Computed values

compound & space group & system & experimental value & method & remark & result \\
\hline
(11$\bar{2}$0) hexagonal SnCu$_{3}$ surface & P6$_{3}$/mmc & - & - & r²SCAN & perhaps lowered by a distortion & surface energy γ 1.10 J/m^2 \\
NASICON-type SrTi$_{4}$P$_{6}$O$_{24}$ & - & - & - & r²SCAN+U & - & formation energy per atom -2.92 eV/atom \\
GeO2 & P2/m & - & GeO2 (rutile type, P42/mnm): bulk modulus = 265 GPa (K' fixed at 4, high-pressure X-ray diffraction) & r²SCAN & - & B$_{0}$ 204 GPa \\
chalcopyrite MgGeAs$_{2}$ & - & - & - & HSE06 & - & formation energy per atom -0.34 eV/atom \\
BaSr3In2O6Cl2 & P21 & - & - & r²SCAN & - & cell volume per atom 17.9 Å^3/atom \\
monoclinic Hf$_{2}$N$_{2}$IBr & P2$_{1}$/m & - & - & HSE06 & - & computed direct gap E$_{g}$^dir 3.07 eV \\
Nb3AlSi2Sb3 & Pmmn & (001) surface & - & r²SCAN & on (001), nearest to Sb & r2SCAN H$_{2}$(g) dissociative chemisorption barrier 1.15 eV; r2SCAN saddle-point energy for H$_{2}$ dissociation 1.15 eV; r2SCAN energy of H$_{2}$ fragments coadsorbed on neighboring sites 0.29 eV \\
hexagonal Al$_{3}$Zr$_{2}$C$_{4}$ & P6$_{3}$/mmc & - & Al3Zr2C4 (P63mc): density = 4.73 g/cm³ (ceramic) & r²SCAN & - & theoretical density 4.79 g/cm3; energy above the convex hull of competing phases -8 meV/atom; cohesive energy per atom 6.45 eV/atom; D(E$_{F}$) 0.10 per eV per atom \\
cubic Ru$_{4}$Ag$_{4}$O$_{13}$ & F$\bar{4}$3m & neutral O vacancy & - & r²SCAN & - & net magnetic moment of the vacancy supercell relative to the pristine supercell 2.01 μ_B \\
monoclinic TiHfLi$_{4}$O$_{6}$ & C2/c & neutral O vacancy & - & r²SCAN & - & net magnetic moment of the vacancy supercell relative to the pristine supercell 0.00 μ_B \\
(110) orthorhombic ZnBa$_{4}$O surface & Cmcm & - & - & r²SCAN & - & electron work function 2.30 eV \\
Ba2PdAl2Si3S12 & I4/mcm & (100) surface & - & r²SCAN & - & ionisation energy 5.57 eV \\
tetragonal Ti$_{3}$Bi$_{4}$O$_{12}$ & - & - & Ti3Bi4O12 (Fmmm): volume = 12.97 Å³/atom (diffraction) & HSE06 & - & cell volume per atom 12.4 Å^3/atom \\
(0001) hexagonal Sn$_{4}$Ta$_{3}$Hf$_{6}$C$_{6}$ surface & P6$_{3}$/mmc & - & - & r²SCAN & - & surface energy γ 0.56 J/m^2 \\
orthorhombic Co$_{10}$BaAs$_{6}$ & Pnma & - & - & r²SCAN & - & B$_{0}$ 124 GPa \\
BaLaSiN3 & Cmce & - & - & r²SCAN+rVV10 & - & cell volume per atom 15.7 Å^3/atom \\